First-principles data

We ran HISS on trigonal CsGeBiBr6 [P312, no. 149] and found that its elastic modulus C33 is 11.44 GPa, its elastic modulus C44 is 4.61 GPa, its Poisson's ratio (Voigt–Reuss–Hill average) is 0.352, its polycrystalline longitudinal elastic wave velocity vl is 2.044 km/s, its S-wave velocity of the polycrystalline material is 0.977 km/s and its ΘD (elastic) is 94.01 K.

When tetragonal Co3AgCu3 [I4mm, no. 107] is calculated with v2-sregTM, the theoretical band gap is 0.00 eV.

We ran rVV10 on triclinic C8H8OS2 [P-1, no. 2] (+1.5% biaxial strain parallel to (001)) and found that its energy relative to the unstrained structure is 0.265 meV/atom and its average in-plane stress (tensile positive) is 0.347 GPa.

We ran DFT (r2SCAN) on RbScTe2 [P63/mmc] and found that its lowest optical phonon frequency at Γ (imaginary shown as negative) is 30.95 cm-1.

We ran r²SCAN+D3(BJ) on monoclinic C28H18N2O2 [P2_1/c, no. 14] (1.5 GPa) and found that its a-axis length is 20.95 Å, its length of lattice vector b is 6.503 Å, its lattice constant c is 6.217 Å, its density is 1.626 g/cm3, its ⟨dNN⟩ is 1.148 Å and its d_min(H–first shell) is 1.012 Å. As measured, C28H18N2O2 (P21/c) has a = 21.28, b = 7.011, c = 6.54 Å (single crystal, 271 K, single-crystal X-ray diffraction, on the paper's own axes).

When monoclinic Al2SSe2 [Cc, no. 9] (under uniaxial strain of +1% in the [001] direction) is calculated with DFT (r2SCAN), the electron effective mass m* is 0.27 m_0.

We ran hybrid DFT (HSE06) on Co2Cu5Ni5 [C2/m] (-0.75% biaxial strain in the (001) plane) and found that its magnetic moment is 0.66 μB per atom.

We ran DFT (r2SCAN) on Y2C electride (-0.75% biaxial strain parallel to (10-10)) and found that its lattice constant c is 18.22 Å, its density is 4.591 g/cm3, its ⟨dNN⟩ is 2.478 Å, its d_min(C–first shell) is 2.478 Å, its longest C–X distance (X = first-shell neighbor) is 2.491 Å and its strain along the (10-10) plane normal is 0.349 %. Measurements on unstrained Y2C (anti-CdCl2 type, R-3m) find a = 3.617, c = 17.96 Å.

We ran PET-OMat-S (machine-learned potential) on rhombohedral Ga5NAs3Bi [R3m, no. 160] and found that its lowest optical phonon frequency at Γ (imaginary shown as negative) is 27.31 cm-1.

When tetragonal Zn2PbSe4 [I-4, no. 82] is calculated with mBJ, the theoretical direct band gap is 0.694 eV.

When triclinic C8H12N4 [P-1, no. 2] is calculated with r²SCAN+D3(BJ), the theoretical direct band gap is 3.477 eV.

We ran PET-OMAD-S (machine-learned potential) on monoclinic Pb3Zn2S2Te3 [Cm, no. 8] and found that its Voigt–Reuss–Hill shear modulus is 9.73 GPa, its modulus of elasticity (Hill average) is 25.17 GPa, its Poisson's ratio (Voigt–Reuss–Hill average) is 0.293, its polycrystalline longitudinal elastic wave velocity vl is 2.227 km/s, its S-wave velocity of the polycrystalline material is 1.205 km/s and its ΘD (elastic) is 129.3 K.

When cubic ordered Si0.75Sn0.25 [Fm-3m, no. 225] is calculated with WC, the theoretical band gap is 0.00 eV.

When Mn2SbN [P-6m2] is calculated with DFT (PBEsol) (remark: not the ground state), the formation energy is 0.15 eV/atom.

We ran PET-OMat-S (machine-learned potential) on orthorhombic CaMgCu4O6 [Pmm2, no. 25] and found that its Voigt–Reuss–Hill shear modulus is 39.23 GPa, its modulus of elasticity (Hill average) is 101.6 GPa, its Poisson's ratio (Voigt–Reuss–Hill average) is 0.295, its polycrystalline longitudinal elastic wave velocity vl is 5.185 km/s, its S-wave velocity of the polycrystalline material is 2.795 km/s and its ΘD (elastic) is 412.4 K.

When trigonal NaInHfF6 [P312, no. 149] is calculated with LC-ωPBE (remark: doubtful: the run may have ended in a false, metastable or unconverged electronic or spin state), the theoretical band gap is 11.23 eV.

When rhombohedral Pb4CdS2Se3 [R3m, no. 160] is calculated with DFT (r2SCAN) (remark: doubtful), the electron effective mass m* is 0.24 m_0.

When monoclinic CH7N7O4 [Pc, no. 7] is calculated with r²SCAN+D3(BJ)-ATM, the volume per atom is 9.0 Å3/atom. Experiment gives it a volume of 9.59 Å³/atom (293 K, diffraction).

When SiSe2 [P-3m1] (on the lattice of SiS2) is calculated with r²SCAN+D3(BJ), the incompressibility is 95 GPa.

We ran r²SCAN+D3(BJ) on rhombohedral CuSnBi [R-3m, no. 166] and found that its density is 9.068 g/cm3, its ⟨dNN⟩ is 2.731 Å, its a-axis length is 4.408 Å, its lattice constant c is 25.54 Å and its average Cu-site bond length (7 nearest neighbors) is 2.764 Å.

We ran hybrid DFT (HSE06) on tetragonal Fe4TiSi3 [P4/mmm, no. 123] (+2% (001) biaxial strain, out-of-plane dimension fixed) and found that its theoretical band gap is 1.05 eV.

We ran hybrid DFT (HSE06) on Cu2CdO4 [I41/a] (+3% biaxial strain in the (001) plane) and found that its volume per atom is 11.2 Å3/atom.

We ran r²SCAN+rVV10 on trigonal ordered VPtSe2.5Te1.5 [P3m1, no. 156] and found that its density of states N(E) averaged over approximately EF ± 0.4 eV is 0.473 states/eV per atom, its near-EF spin polarization is 66.46 % and its maximum site-projected spin moment is 1.696 μ_B.

We ran hybrid DFT (HSE06) on Pb2SiS4 [P21/m] and found that its electron effective mass m* is 0.38 m_0.

When Zr3TaGe2 [P-3m1] is calculated with PET-OMat-S (machine-learned potential), the elastic modulus C44 is 37.65 GPa, the Poisson's ratio (Voigt–Reuss–Hill average) is 0.363, the polycrystalline longitudinal elastic wave velocity vl is 4.499 km/s, the S-wave velocity of the polycrystalline material is 2.086 km/s and the ΘD (elastic) is 262.2 K.

When Pd2MnGa [Fm-3m] (at 5 GPa) is calculated with optB86b-vdW, the magnetic moment is 1.02 μB per atom.

When RhNi2Cu2Al5 [P4mm] (+1% biaxial strain in the (001) plane, other dimensions held) is calculated with hybrid DFT (HSE06), the theoretical band gap is 0.00 eV.

When hexagonal TaP [P-6m2, no. 187] is calculated with DFT (r2SCAN), the density of states N(E) averaged over approximately EF ± 0.2 eV is 0.145 states/eV per atom, the Voigt–Reuss–Hill shear modulus is 132.1 GPa, the modulus of elasticity (Hill average) is 328.0 GPa, the ΔE relative to I41md is 1.08 meV/atom, the Poisson's ratio (Voigt–Reuss–Hill average) is 0.241 and the polycrystalline longitudinal elastic wave velocity vl is 5.900 km/s.

We ran DFT (r2SCAN) on tetragonal Ca3Sc2O6 [I4/mmm, no. 139] and found that its electron effective mass m* is 1.51 m_0.

When cubic NaCaP [F-43m, no. 216] is calculated with hybrid DFT (HSE06), the formation energy is -0.89 eV/atom.

We ran r²SCAN+SOC on rhombohedral Sc8AsP3Te4 [R-3m, no. 166] and found that its density of states N(E) averaged over approximately EF ± 0.4 eV is 0.428 states/eV per atom.

We ran DFT (PBEsol) on tetragonal TaCoSi [P-42m, no. 111] and found that its density of states N(E) averaged over approximately EF ± 0.4 eV is 0.434 states/eV per atom and its total energy with respect to the F-43m-ordered phase is 342.9 meV/atom.